Simulation summary

r²SCAN run on Cd5 Hg1 S3 Se3 (space group P3m1, No. 156), Mn_Cd center (site 1 of 5), sublattice concentration 1/15 finished: total spin moment m_s of the cell = 5 Bohr magnetons, maximum local spin moment = 4.410 Bohr magnetons
PBEsol run on As3 Bi1(0001) (space group R-3m, No. 166), 3.7 Å slab finished: EA = 4.43 eV
HSE06 run on MgZn2Cd3S2Se4 (space group Cm) finished: Zn–neighbour distance averaged over the 4 closest atoms = 2.449 Å, Cd–neighbour distance averaged over the 4 closest atoms = 2.623 Å
PBEsol run on CsCl-type RuAl, Nb_Ru center, sublattice concentration 1/16 finished: density of electronic states g(E) within roughly 0.4 eV on either side of the Fermi level = 0.611 states/eV per atom
HSE06 run on Ge1 N8 Sc6 Zn1 (space group P-42m, No. 111), C_N center (next to 1 Ge and 3 Sc), sublattice concentration 1/16 finished: calculated widest band gap in the vicinity of the Fermi level = 1.714 eV, calculated energy of the lowest unoccupied state relative to the highest occupied state = 1.714 eV, total spin moment m_s of the cell = 1 Bohr magnetons, maximum local spin moment = 0.495 Bohr magnetons
r²SCAN+rVV10+SOC run on S6 Sn1 Ta1 Ti1 (space group Cm, No. 8), two-dimensional crystal, layer number N = 1 finished: cleavage energy E_cl = 0.31 J/m²
PET-MAD-S 1.6 (machine-learned potential) run on D022 VAl3, Pt_Al center (site 1 of 2), sublattice concentration 1/27 finished: substitution energy E_sub = -0.24 eV
r²SCAN run on In1 Sb1 Sn1(11-20) (space group P3m1, No. 156), 4.3 Å slab finished: density of electronic states g(E) within roughly 0.2 eV on either side of the Fermi level = 0.198 states/eV per atom
AK13 run on Zn2Ga2N2SO (space group Pm) finished: relative permittivity ε_r (electronic contribution, averaged over directions) = 5.236, static refractive index n(0) averaged over directions = 2.288
r²SCAN+D3(BJ) run on Ga4Te3S (space group P-3m1), Cd substituting for Ga (site 2 of 4), 1 in 24 finished: length of lattice vector a = 3.977 Å, cell length c = 32.86 Å, mean dopant-site bond length (CN = 4) = 2.711 Å, change in average atomic volume = -0.020 %
r²SCAN run on palmierite-type Ba3Nb2O8, Sb_Nb center, sublattice concentration 1/4 finished: length of lattice vector a = 6.064 Å, cell length c = 21.39 Å, mean dopant-site bond length (CN = 4) = 1.878 Å, change in average atomic volume = 0.209 %
PBEsol+DMFT run on Fe1 Ni6 (space group I4/mmm, No. 139) finished: largest paramagnetic-state d-shell local moment at long times = 2.328 Bohr magnetons, largest instantaneous d-electron local moment = 2.666 Bohr magnetons
r²SCAN+SOC run on As4 Ba3 In2 (space group C2/m, No. 12) (remark: doubtful: it includes the strain energy of another functional's geometry) finished: ΔE_f = -1.05 eV/atom
r²SCAN run on Be2 Sb4 Si1 Sn1 (space group I-4, No. 82) (remark: doubtful: the gap is so narrow that the bands may be inverted) finished: effective mass of electrons = 0.25 m_0
OFR2 run on Fe8 Ga1 Sc3 (space group R3m, No. 160), Pt_Fe center (site 2 of 4), x_Pt = 4.17% finished: density of electronic states g(E) within roughly 0.4 eV on either side of the Fermi level = 0.752 states/eV per atom, spin polarization ratio near the Fermi energy = -12.44 %, total spin moment m_s of the cell = 35.77 Bohr magnetons, maximum local spin moment = 1.871 Bohr magnetons
HSE06 run on Co2 Ni1 Ta1(0001) (space group R-3m, No. 166), 12.3 Å slab (remark: doubtful: it includes the strain energy of another functional's geometry) finished: surface energy = 1.14 J/m²
PBEsol run on Al1 Ga2 In3 N6 (space group P2, No. 3), O_N center (next to 2 Ga and 2 In), sublattice concentration 1/12 (remark: doubtful: it relaxed to a cell whose proportions differ from the given one's by over 8%) finished: substitution energy E_sub = -1.76 eV
LDA run on In2 N3 Sc1 (space group P3m1, No. 156), neutral V_In center (site 2 of 2), 24-atom cell, chemical potentials of the pure elements (remark: doubtful: it includes the strain energy of another functional's geometry) finished: ΔE_f = 6.79 eV
r²SCAN run on Co1 La1 P2 Pd1 (space group Cmme, No. 67), Fe_Pd center, sublattice concentration 1/6 finished: density of electronic states g(E) within roughly 0.4 eV on either side of the Fermi level = 0.418 states/eV per atom, spin polarization ratio near the Fermi energy = -6.32 %, total spin moment m_s of the cell = 2.93 Bohr magnetons, maximum local spin moment = 2.799 Bohr magnetons
r²SCAN run on As5 Ga1 In6 N2 (space group Cm, No. 8), Cd_In center (site 2 of 6), sublattice concentration 1/18 finished: density of electronic states g(E) within roughly 0.4 eV on either side of the Fermi level = 0.130 states/eV per atom
r²SCAN+D3(BJ) run on Te2 W1 (space group Pnma, No. 62) finished: calculated electronic band gap = 0.00 eV; vs measured: Te2 W1 (1T' monolayer, Pmn21): band gap = 0.06 eV (monolayer, film, ARPES)
r²SCAN run on Al1 Ga1 Ni2 Zr8 (space group P422, No. 89) finished: crystal density = 6.683 g/cm^3, average nearest-neighbor distance ⟨d_NN⟩ = 2.725 Å, length of lattice vector a = 6.656 Å, cell length c = 5.294 Å, Al–neighbour distance averaged over the 10 closest atoms = 2.851 Å, Ga–neighbour distance averaged over the 10 closest atoms = 2.849 Å
HSE06 run on Co1 Pt3(110) (space group Pmmm, No. 47), 4.4 Å slab (remark: doubtful) finished: density of electronic states g(E) within roughly 0.2 eV on either side of the Fermi level = 0.493 states/eV per atom, spin polarization ratio near the Fermi energy = 1.74 %
PET-MAD-S 1.6+D3(BJ) (machine-learned potential) run on Cd2 K1 Mg6 P6 Rb1 (space group Fmm2, No. 42) finished: incompressibility = 34 GPa
r²SCAN+rVV10 run on PtPd4InGe (space group P4/mmm), Al substituting for Pt, 1 in 4 finished: substitution energy E_sub = -0.74 eV
PET-MAD-S 1.6 (machine-learned potential) run on Hf3 N1 Si1(110) (space group Cmcm, No. 63), 9.6 Å slab finished: surface energy = 2.38 J/m²
BEEF-vdW run on Ni3C (space group R-3c) finished: density of electronic states g(E) within roughly 0.4 eV on either side of the Fermi level = 0.607 states/eV per atom
MACE-MPA-0 (machine-learned potential) run on Al1 Mg1 Ni1 Pt1 (space group F-43m, No. 216), neutral V_Pt center, 32-atom cell, chemical potentials of the pure elements finished: ΔE_f = 2.01 eV
HISS run on Hf3C2Sn (space group P63/mmc), Bi substituting for Sn, 1 in 6 finished: density of electronic states g(E) within roughly 0.4 eV on either side of the Fermi level = 0.219 states/eV per atom
r²SCAN run on Cu1 Ga1 La1 Mg1 (space group F-43m, No. 216), Cd_Mg center, sublattice concentration 1/8 finished: length of lattice vector a = 6.993 Å, mean dopant-site bond length (CN = 8) = 3.053 Å, change in average atomic volume = -0.153 %
HSE06 run on Ni1 Pt2 Si4 (space group R-3m, No. 166) (remark: doubtful: it includes the strain energy of another functional's geometry) finished: ΔE_f = -0.52 eV/atom
MS-PBEl run on S2 Se2 V3 (space group Cm, No. 8) (remark: doubtful: the cells may be in different spin or electronic states, so their differences needn't come from the stated change) finished: magnetic moment per atom = 0.27 μ_B/atom